Calculated properties

r2SCAN gives Ag3CaSr (Cmcm) a distance between nearest silver atoms of 2.73 Å, a dNN(Ca–Ag) of 3.11 Å and a dNN(Sr–Ag) of 3.39 Å.

r2SCAN predicts that AlCuO2 (I-42d) has a cell volume per atom of 10.9 Å^3/atom. Experimentally, AlCuO2 (R-3m) has a volume of 10.04 Å³/atom (diffraction).